{"formula": "Cd2Re2O7", "sg": "Fd-3m", "xc": "r²SCAN+rVV10", "remark": "the magnetic order is undecided", "largest atomic moment [μB]": 0.90, "magnetisation [T]": 0.00, "size of the spin polarisation at Fermi level [%]": 0.00, "lead of parallel spins over the best other order [meV per magnetic atom]": -4}
{"formula": "monoclinic Zn16Sn16BiAs8P23", "sg": "P2", "xc": "r²SCANh", "volume [Å³/atom]": 23.4}
{"formula": "trigonal Li2Mg3Al2Te2Se5", "sg": "P-3m1", "xc": "r²SCAN+rVV10", "volume [Å³/atom]": 23.7}
{"formula": "rhombohedral Ti3CdTlB4", "sg": "R3m", "xc": "DFT-r2SCAN", "net moment [μB/atom]": 0.00}
{"formula": "triclinic CsC8Te", "sg": "P-1", "xc": "r²SCAN+rVV10", "bulk modulus [GPa]": 61}
{"formula": "trigonal Ba6Ca2ZnSe3O18", "sg": "P-3m1", "xc": "DFT-HSE06", "net moment [μB/atom]": 0.00}
{"formula": "monoclinic Mo5Al13(20-3) slab", "sg": "C2/m", "xc": "DFT-r2SCAN", "surface energy [J/m2]": 2.00}
{"formula": "rhombohedral ZrV4O12", "sg": "R-3", "xc": "r²SCAN+U", "net moment [μB/atom]": 0.00}
{"formula": "IrO2", "sg": "Pa-3", "case": "(111) surface", "xc": "DFT-r2SCAN", "surface energy [J/m2]": 1.83}
{"formula": "beta-Y2Si2O7", "sg": "C2/m", "xc": "derived from a search for surface states (r²SCAN)", "share of the crystal's semilocal gap that the face keeps [%]": 88}
{"formula": "orthorhombic Zr3TaC4(010) slab", "sg": "Cmmm", "xc": "DFT-r2SCAN", "surface energy [J/m2]": 1.68}
{"formula": "orthorhombic Ra2Bi2O7", "sg": "Imma", "xc": "DFT-HSE06", "calculated least direct gap [eV]": 1.56, "calculated band gap with spin-orbit coupling [eV]": 1.25}
{"formula": "C49 ZrSi2(021) slab", "xc": "DFT-r2SCAN", "work function [eV]": 4.82, "measured": "ZrSi2 (Cmcm): work function = 3.95 eV"}
{"formula": "CaCdW2O8", "sg": "I-4", "xc": "r²SCAN+U, scaled to measurement", "energy of Mn²⁺'s emission from r2SCAN+U [eV]": 2.31}
{"formula": "monoclinic K8HfMo6O24", "sg": "P21/c", "xc": "DFT-r2SCAN", "volume [Å³/atom]": 17.7, "measured": "volume = 17.63 Å³/atom (diffraction)"}
{"formula": "orthorhombic Cu3TaSe2S2(110) slab", "sg": "Pmn21", "xc": "DFT-r2SCAN", "surface energy [J/m2]": 0.17}
{"formula": "triclinic MnGa3Nb11WO36", "sg": "P1", "xc": "r²SCANh", "density [g/cm³]": 5.56, "energy above competing phases [meV/atom]": 79}
{"formula": "cubic ScZrMo4", "sg": "F-43m", "xc": "DFT-r2SCAN", "density [g/cm³]": 7.93, "energy above competing phases [meV/atom]": 3, "cohesive energy [eV/atom]": 5.42, "states at Fermi level [per eV per atom]": 0.73}
{"formula": "TbHSe", "sg": "P-6m2", "xc": "DFT-r2SCAN", "remark": "4f levels left out", "calculated band gap [eV]": 2.04}
{"formula": "rhombohedral GaAl2GeSiAs3(10-17) slab", "sg": "R3m", "xc": "DFT-r2SCAN", "remark": "may be polar", "surface energy [J/m2]": 1.09}
{"formula": "orthorhombic TlBiO3", "sg": "Pca21", "xc": "an optimally tuned hybrid (PBE-based)", "tuned share of exact exchange at short range [%]": 15.5, "spread of the Wannier function that it's tuned on [Å²]": 1.35}
{"formula": "tetragonal La2YSi2", "sg": "P4/mbm", "xc": "DFT-r2SCAN", "remark": "the magnetic order is undecided", "largest atomic moment [μB]": 0.11, "magnetisation [T]": 0.05, "size of the spin polarisation at Fermi level [%]": 9, "lead of parallel spins over the best other order [meV per magnetic atom]": 3}
{"formula": "cubic Li3Sn", "sg": "Fm-3m", "xc": "DFT-r2SCAN", "volume [Å³/atom]": 17.7}
{"formula": "orthorhombic Zr5Al13Ge2(101) slab", "sg": "Immm", "xc": "DFT-r2SCAN", "work function [eV]": 3.79}